Calculated properties

| Crystal | Space group | System | Method | Remark | Result | measured |
|---|---|---|---|---|---|---|
| Pb$_3$SeTe$_2$ | P$\bar{3}$m1, #164 | - | r2SCAN+rVV10 | - | bulk modulus B$_0$ 47 GPa | - |
| Mn$_2$SnAl | P4/mmm, #123 | - | optB86b-vdW | - | near-Fermi-level density of states (DOS, window half-width ≈ 0.2 eV) 0.921 states/eV per atom; mean Fermi speed 2.919 10⁵ m/s; spin polarization near the Fermi level -31.79 %; largest atomic spin magnetic moment 2.264 Bohr magnetons | - |
| SrMg$_2$Sb$_2$O$_8$ | R$\bar{3}$, #148 | - | HSE06+BSE | - | ground-state direct-exciton binding energy 0.854 eV; lowest bright exciton energy 3.036 eV; RI at 589 nm (incl. excitons) 1.968 | - |
| ordered InSn$_{0.5}$Ge$_{0.5}$Te$_2$ | P1, #1 | - | MACE-MPA-0 (machine-learned potential) | - | bulk modulus B$_0$ 39 GPa | - |
| Fe$_8$MnNi | P3m1, #156 | - | DFT (PBEsol) | - | atomic volume 9.9 Å³ per atom | - |
| Pd$_9$Ni$_2$Te | P4/mmm, #123 | - | DFT (PBEsol) | - | magnetic moment 0.24 Bohr magnetons per atom | - |
| Y$_2$ScInO$_6$ | R$\bar{3}$, #148 | - | QSGW | - | theoretical band gap 6.90 eV | - |
| Y$_5$ScSb$_6$ | C2/m, #12 | +0.75% biaxial strain in the (001) plane | HLE17 | - | near-Fermi-level density of states (DOS, window half-width ≈ 0.4 eV) 0.125 states/eV per atom | - |
| AlB4N5 | I-4 | -3% uniaxial strain along [001] | DD-r2SCANH | - | theoretical band gap 5.84 eV | - |
| Y2TiNiSi2 | P-4m2 | - | PET-OMat-S (machine-learned potential) | - | lowest q = 0 optical phonon frequency ν$_{opt}$ (minus sign if imaginary) 110.2 cm⁻¹ | - |
| Mg$_4$GaPb$_5$ | P4/mmm, #123 | - | SevenNet-0 (machine-learned potential) | - | atomic volume 26.5 Å³ per atom | - |
| Rb$_2$Ag$_2$ZrSe$_4$ | C222, #21 | at 1 GPa | HSEsol | - | theoretical minimum direct energy gap 2.875 eV; optical transition energy (median) 6.051 eV | - |
| HfSiO$_4$ | F$\bar{4}$3m, #216 | - | DFT (PBEsol) | - | lowest q = 0 optical phonon frequency ν$_{opt}$ (minus sign if imaginary) 49.41 cm⁻¹; direction-averaged optical dielectric constant 2.256; static refractive index n(0) averaged over directions 1.502; optical birefringence (extraordinary minus ordinary) 0.000 | HfSiO4 (phase not stated): electronic permittivity 3.8 |
| ordered Sc$_{0.125}$Al$_{0.75}$Ga$_{0.125}$N | P3m1, #156 | +3.6% uniaxial strain along [0001] | DFT (r2SCAN) | - | average transverse strain -0.686 % | - |
| Mg$_2$LaAs$_2$ | P$\bar{3}$m1, #164 | +4.5% biaxial strain in the (0001) plane | DFT (r2SCAN) | doubtful | strain energy 32.04 meV atom⁻¹ | - |
| Pd6NiAg | P4/mmm | +1% uniaxial strain along [001] | DFT (PBEsol) | doubtful: differences from other cells or methods may come from unequal k-meshes, smearings or other settings | magneto-crystalline anisotropy energy per atom (positive values indicate an easy axis) -0.022 meV atom⁻¹; magnetocrystalline anisotropy energy per unit volume (positive values favor an easy axis) -0.246 MJ/m³ | - |
| YGeTaO6 | P42nm | - | DFT (r2SCAN) | - | theoretical density 6.849 g/cc; average distance from each atom to its closest neighbor 1.953 Å; a 4.756 Å; cell length c 9.399 Å; mean Y-site bond distance (CN = 6) 2.238 Å | - |
| C10H8Br2Cl2N2Pd | P-1 | at 1 GPa | r2SCAN+D3(BJ) | - | atomic volume 12.7 Å³ per atom | C10H8Br2Cl2N2Pd (P-1) at ambient pressure: volume 14.00 Å³/atom (150 K, diffraction) |
| Sc$_2$Y$_2$GaAs$_5$ | R$\bar{3}$m, #166 | - | PET-OMAD-S (machine-learned potential) | - | lowest q = 0 optical phonon frequency ν$_{opt}$ (minus sign if imaginary) 44.17 cm⁻¹ | - |
| Fe$_2$NiB | I$\bar{4}$, #82 | +1% uniaxial strain along [001] | DFT (PBEsol) | - | magnetic moment 0.97 Bohr magnetons per atom | - |
| ordered In$_{0.5}$Al$_{0.5}$P | P$\bar{4}$m2, #115 | +3% uniaxial strain along [001], other dimensions held | rev-vdW-DF2 | - | theoretical band gap 1.45 eV | In0.5Al0.5P (zincblende random alloy, F-43m): smallest direct gap 2.6 eV (film, low-temperature optical absorption) |
| IrMn | P4/mmm, #123 | - | DFT (r2SCAN) | - | magnetic moment 0.00 Bohr magnetons per atom | - |
| GeV5C5Sn | Pmm2 | - | DFT (r2SCAN) | - | formation energy from the elements 0.25 eV per atom | - |
| ordered Rb$_{0.25}$K$_{0.75}$I | Cmmm, #65 | - | DFT (r2SCAN) | - | conduction-band effective mass 0.34 m0 | - |
| Mg6Te5Se | C2/m | -2.4% uniaxial strain along [010] | DFT (PBEsol) | - | atomic volume 24.5 Å³ per atom | - |
| ordered ZrIrSi$_{0.75}$Ge$_{0.25}$ | Pm, #6 | -4.5% uniaxial strain along [100], other dimensions held | MACE-MPA-0 (machine-learned potential) | - | strain energy 31.53 meV atom⁻¹; uniaxial stress (tension positive) -14.16 GPa | - |
| BeCd3S4 | I-42m | -1% uniaxial strain along [110] | AM05 | - | theoretical band gap 1.65 eV | - |
| ZrNiSi | P6$_3$mc, #186 | - | PET-OMat-S (machine-learned potential) | - | formation energy from the elements -0.86 eV per atom | - |
| Ca$_2$ScSbO$_6$ | P4/mmm, #123 | - | PET-OMat-S (machine-learned potential) | - | atomic volume 13.1 Å³ per atom | - |
| Sc$_2$MnCo$_3$ | Cmmm, #65 | - | DFT (PBEsol) | - | atomic volume 13.3 Å³ per atom | - |
| Ba$_8$Cu$_3$Au$_3$Zn$_2$ | P1, #1 | - | SG4 | doubtful: it includes the strain energy of another functional's geometry | formation energy from the elements -0.23 eV per atom | - |
| ScGa$_3$Al$_3$N$_7$ | Cm, #8 | -1.5% uniaxial strain along [010] | DFT (r2SCAN) | - | theoretical band gap 3.17 eV | - |